[LDA] In2SeS [Cm] (remark: doubtful: it includes the strain energy of another functional's geometry): energy relative to the Pm order with 50% unlike pairs = 1.403 meV/atom
[PBE] MgZnO₂ [#160], at p = 8 GPa: volume = 11.8 Å³/atom
[WC] SiO₂ [#119], (100) plane strained biaxially by +1.5%: mean electron mass = 0.86 m_e; vs lab value: SiO2 (amorphous): electron mass = 0.5 m_e (film, tunnelling effective mass, thermally grown thin oxide, Fowler-Nordheim tunnelling)
[Tersoff (force field)] cubic GaAs, (001) plane strained biaxially by -1.6%: energy relative to the unstrained cell = 5.051 meV/atom, mean in-plane stress, positive in tension = -2.291 GPa
[PET-OMat-S (machine-learned potential)] rutile NiF₂ [#136]: volume = 11.5 Å³/atom; vs lab value: volume = 11.11 Å³/atom (diffraction)
[PET-OMat-S (machine-learned potential)] InAs [#194] (remark: without LO-TO splitting): top optical phonon = 132 cm-1; vs lab value: InAs (F-43m): highest zone-centre phonon = 217 cm⁻¹ (at room temperature, by Raman scattering)
[PBEsol] Mg2Zn5O7 [Cm], +2.4% biaxial strain in the (001) plane, other dimensions held: theoretical band gap = 1.13 eV
[MACE-MPA-0 (machine-learned potential)] Pb₄Sn₃Se₇ [#166], R3̄m-ordered, unlike-pair fraction 14%: energy relative to the R-3m order with 43% unlike pairs = -0.451 meV/atom
[PET-OMat-S (machine-learned potential)] CaGe₂ [#139]: volume = 22.6 Å³/atom
[rev-vdW-DF2] PbSnO3 [P4mm], on the lattice of PbTiO3: theoretical band gap = 1.86 eV; vs lab value: unstrained PbSnO3 (Fd-3m): band gap = 2.8 eV (powder, UV-vis diffuse reflectance)
[LDA] HfWO4 [Cmmm], on the lattice of HfZrO4: theoretical band gap = 0.00 eV
[PBE+D3] BaIn₂ [#129], uniaxial strain ε = -3% along [110]: uniaxial stress, positive in tension = -1.254 GPa
[PBE] V₃WSi₈ [#71]: volume = 13.1 Å³/atom
[PBEsol] Bi₄O₄TeSe [#65], uniaxial strain ε = +2% along [010]: energy relative to the unstrained cell = 1.974 meV/atom, uniaxial stress, positive in tension = 1.800 GPa
[PBEsol] Zn₃Se₂Te [#186]: theoretical band gap = 0.54 eV
[PBE] NaLaMn₂O₆ [#123], NSP calculation (remark: doubtful: it includes the strain energy of another functional's geometry): energy relative to the ferromagnetic start = 942.1 meV per Mn atom
[PBE] B₃N₂As [#44]: energy of formation = -0.21 eV/atom
[PBEsol] layered hexagonal ScN (remark: without LO-TO splitting): top optical phonon = 502 cm-1; vs lab value: ScN (Fm-3m): highest zone-centre phonon = 340.7 cm⁻¹ (film, spectroscopic ellipsometry)
[LDA] GaAl2P2As [P3m1]: mean electron mass = 0.33 m_e
[RPBE] Pb₆CdZnSe₈ [#10] (remark: doubtful: it includes the strain energy of another functional's geometry): energy of formation = -0.58 eV/atom
[rSCAN] TaNbP₂ [#12]: theoretical band gap = 0.00 eV
[r²SCAN+D3(BJ)] Al3As2Sb [P3m1], +1% biaxial strain in the (0001) plane: hole mass (harmonic mean over directions) = 0.304 m_e, energy relative to the unstrained cell = 2.323 meV/atom, mean in-plane stress, positive in tension = 1.525 GPa
[LDA] Sr₂RuTiO₆ [#123], (001) plane strained biaxially by +0.8%: density of states within about 0.2 eV of the Fermi level = 0.410 states/eV per atom, spin polarisation near the Fermi level = 3.82 %
[PBEsol] NiV2O6 [P-1], -2% uniaxial strain along [001]: longest distance from V to its first shell of neighbours = 1.977 Å, mean transverse strain = 0.537 %
[LDA] TiSi2O6 [C222]: volume = 15.5 Å³/atom
[PBEsol] Mg6TeS2Se3 [C2]: density = 3.069 g/cm³, mean distance to the nearest neighbour = 2.509 Å, lattice constant a = 13.23 Å, lattice constant b = 5.907 Å, lattice constant c = 8.386 Å, β of the conventional cell = 108.4 °
[optB86b-vdW] monoclinic AlNbO₄, (100) in-plane biaxial strain of +4.5%, no out-of-plane cell relaxation (remark: doubtful): hole mass (harmonic mean over directions) = 4.325 m_e
[AM05] Pt₂Ni₂SiGe₃ [#6] (remark: doubtful: it includes the strain energy of another functional's geometry): energy of formation = -0.50 eV/atom
[PBE+D3(BJ)] Zn₂SSe [#115], -1.5% [100] uniaxial strain, lateral dimensions fixed: theoretical smallest direct gap = 1.825 eV
[PET-OMAD-S (machine-learned potential)] InScAlN₃ [#8]: bulk modulus = 149 GPa
[LDA] Fe₅Ni₃ [#65], (100) plane strained biaxially by +2.4% (remark: doubtful): lattice constant a = 4.763 Å, lattice constant b = 14.30 Å, lattice constant c = 2.462 Å, density = 9.019 g/cm³, mean distance to the nearest neighbour = 2.372 Å, shortest distance from Fe to its first shell of neighbours = 2.363 Å
[PET-OMat-S (machine-learned potential)] InBNAs [R3m]: elastic constant C44 = 26.61 GPa